Computed values

Crystal & Symmetry & Case & Method & Remark & Result & measured \\
\hline
AgCaAsS4 & I-4 & - & MACE-MPA-0 (machine-learned potential) & - & G_VRH 5.39 GPa; aggregate Young's modulus Y (VRH) 14.91 GPa; C11 41.62 GPa; C12 26.28 GPa; C13 17.26 GPa; C33 18.04 GPa & - \\
SrSeO₄ & I4₁/a, No. 88 & under biaxial strain of -1.5% in the (001) plane & r2SCAN & without LO-TO splitting & highest phonon wavenumber at q = 0 (without LO–TO splitting) 886 cm⁻¹ & - \\
MgNb₂O₆ & C2/m, No. 12 & - & PBEsol & doubtful & me* 1.60 mₑ & - \\
TiGe & Cmcm, No. 63 & constrained to the ZrGe lattice & HSE06 & - & calculated band gap 0.00 eV & - \\
IrNiCu4 & P4/mmm & - & r2SCAN & - & density of electronic states g(E) within roughly 0.4 eV on either side of the Fermi level 0.787 states/eV per atom & - \\
Li2Mg & Cmcm & - & r2SCAN & without LO-TO splitting & highest phonon wavenumber at q = 0 (without LO–TO splitting) 329 cm⁻¹ & - \\
ScZrTaO₆ & P4₂nm, No. 102 & under biaxial strain of -1.2% in the (001) plane & r2SCAN & - & atomic volume 12.0 A^3/atom & - \\
δ′-Ti2N & I41/amd & -2% biaxial strain in the (100) plane & SOGGA11 & - & atomic volume 12.5 A^3/atom & unstrained Ti2N (I41/amd): volume 12.58 Å³/atom (diffraction) \\
Hg₂Zn₄S₅Se & R3m, No. 160 & under biaxial strain of +1% in the (0001) plane & HSE06 & - & out-of-plane strain ε⊥ for the (0001) orientation -0.694 % & - \\
NaLi₃Sn₂O₆ & P1, No. 1 & - & HISS & - & calculated band gap 4.92 eV & - \\
δ-Pd₂Al₃ & P-3m1, No. 164 & under biaxial strain of +1% in the (11-20) plane & HSE06 & - & atomic volume 16.1 A^3/atom & - \\
Mn₂CoIn & F-43m, No. 216 & - & PBEsol+SOC & not the ground state & magnetic moment per atom 1.98 Bohr magnetons per atom & saturation moment per atom 0.475 μB (polycrystal, 5 K, SQUID) \\
CdMg₂Zn₂S₂Te₃ & Cm, No. 8 & - & r²SCAN+rVV10 & - & atomic volume 27.1 A^3/atom & - \\
BaTiRhP₂ & F222, No. 22 & - & vdW-DF & - & atomic volume 21.9 A^3/atom & - \\
CsRbF₂ & P4/mmm, No. 123 & - & PBEsol & - & bulk modulus B0 33 GPa & - \\
InAlSe₂Te & Cm, No. 8 & under biaxial strain of +0.8% in the (001) plane & TM & - & density of electronic states g(E) within roughly 0.2 eV on either side of the Fermi level 0.057 states/eV per atom & - \\
HfAg2In & Fm-3m & - & PBEsol & - & lowest zone-center optical phonon frequency (negative if imaginary) 111.6 cm⁻¹; electronic mean free path at T = 300 K 7.721 nm & - \\
MgZnCdGe₃As₆ & P1, No. 1 & - & optB86b-vdW & - & density of electronic states g(E) within roughly 0.4 eV on either side of the Fermi level 0.172 states/eV per atom & - \\
Mg₂HgZnTe₄ & Pmm2, No. 25 & constrained to the Cd₂HgZnTe₄ lattice & LDA (VWN) & - & calculated band gap 0.74 eV & - \\
LaY3Te4F4 & P2/m & - & LDA & doubtful: it includes the strain energy of another functional's geometry & energy relative to the composition-weighted average of LaTeF and YTeF in their R-3m forms 46.11 meV atom⁻¹ & - \\
GaAl₂AsN₂ & P3m1, No. 156 & - & LDA & - & density of electronic states g(E) within roughly 0.4 eV on either side of the Fermi level 0.127 states/eV per atom & - \\
FrAgCu₂TeSe & C2/m, No. 12 & superlattice with 2/2 periodicity & r2SCAN & - & avg. distance from Se to its 3 NNs 2.363 Å; avg. distance from Te to its 3 NNs 2.543 Å & - \\
In₂Ga₂AlP₅ & I-4m2, No. 119 & constrained to the In₂Ga₂AlAs₅ lattice & HSE06 & - & calculated band gap 1.46 eV & - \\
Ta3W6NbNi2 & Immm & - & PBEsol & - & atomic volume 15.5 A^3/atom & - \\